Calculated properties

According to HSE, Mg2Si in Fm-3m (+1.2% uniaxial strain along [001]) has a min. optical phonon freq. at Γ (imag. as negative) of 252.8 cm^-1.
At the MACE-MPA-0 (machine-learned potential) level, NiV₄ in C2/m (lattice parameters set to V₄Rh values) (remark: without LO-TO splitting) shows a highest Γ-point phonon frequency of 232 cm^-1.
At the evGW0@PBEsol level, GaHI in Immm shows a calculated E_g of 3.1 eV.
At the LDA level, L12 InAg₃ (shear strain of +3.6% between the [110] and [001] directions) (remark: without LO-TO splitting) shows a highest Γ-point phonon frequency of 169 cm^-1.
At the CHGNet 0.3.0 (machine-learned potential) level, FeMgF₆ in R-3 (remark: without LO-TO splitting) shows a highest Γ-point phonon frequency of 625 cm^-1.
According to GGA-PBEsol, PtS in P42/mmc (at 6 GPa) (remark: without LO-TO splitting) has a highest Γ-point phonon frequency of 500 cm^-1.
According to LDA, CuPd in R-3m has a mean density of states in a window of roughly ±0.4 eV centred on E_F of 1.030 states/eV per atom.
At the PBE0 level, In2O3 in Pbcn (+4.5% biaxial strain in the (001) plane) shows a calculated E_g of 2.6 eV. Experimentally, unstrained In2O3 (cubic bixbyite, Ia-3) has a band gap of 2.7 eV (single crystal, photoemission).
According to r²SCAN, ZnHg₃MgTe₅ in R3m (+2.4% uniaxial deformation along [11-20]) has a mean lateral strain ε_lat of -0.798 %.
According to HSE03, Pt₂MoW in P4/mmm (lattice parameters set to WMoRh₂ values) (remark: doubtful) has a mean Fermi velocity ⟨v_F⟩ of 4.892 10⁵ m/s.
According to r²SCAN, Cd₃S₂Se in Immm (external pressure of 0.5 GPa) has a V/N of 21 Å3/atom.
According to GGA-PBEsol, CdZnS₂ in P-4m2 (remark: doubtful) has an average κ_L at room temperature of 14.95 W/mK.